YSc2InN4 [I-4m2], (001) plane strained biaxially by +2% by MACE-MPA-0+D3(BJ) (machine-learned potential) -> V/N 12.7 Å3/atom
MgAuP [P-62m] by PBE -> min. optical phonon freq. at Γ (imag. as negative) -80.52 cm⁻¹
LaFeO3 [Pm-3m], in the unit cell of SrFeO3 by MS2 -> N(E) within ~0.2 eV of EF 0.726 states/eV per atom, degree of spin polarisation around EF -100 %, maximum atom-resolved spin moment 0.848 Bohr magnetons [lab value: unstrained LaFeO3 (Pnma): ordered moment = 4.65 μB (for Fe, 43 K, neutron powder diffraction)]
TiNiGe2 [Pmn2_1] by PBEsol -> a-axis lattice constant 3.872 angstrom, lattice parameter b 5.763 angstrom, c-axis length 5.131 angstrom, volumetric mass density 7.304 g cm⁻³, average distance from each atom to its closest neighbor 2.443 angstrom, shortest center-to-vertex distance in the Ti coordination polyhedron 2.548 angstrom
Sc3Mn2FeO9 [P-1] by r2SCAN -> maximum atom-resolved spin moment 4.110 Bohr magnetons
NbMnCoAl [F-43m] by PBE (remark: without LO-TO splitting) -> top zone-centre optical mode 324 cm⁻¹
RuNiCu2 [R3m] by PW91 (remark: doubtful: it includes the strain energy of another functional's geometry) -> ΔEf 0.13 eV atom⁻¹
WSi3C4 [P3m1], +2.25% biaxial strain in (0001), no Poisson relaxation by GFN1-xTB (tight binding) -> N(E) within ~0.4 eV of EF 0.213 states/eV per atom